SrTiO3 (Amm2, No. 38), +1.6% [100] uniaxial strain by DFT (PBEsol) -> V/N 11.9 A^3/atom [lab value: unstrained SrTiO3 (Pm-3m): volume = 11.85 Å³/atom (diffraction)]
FeO (Fm-3m) by PET-OMat-S (machine-learned potential) -> V/N 10.6 A^3/atom [lab value: volume = 10.12 Å³/atom (298 K, diffraction)]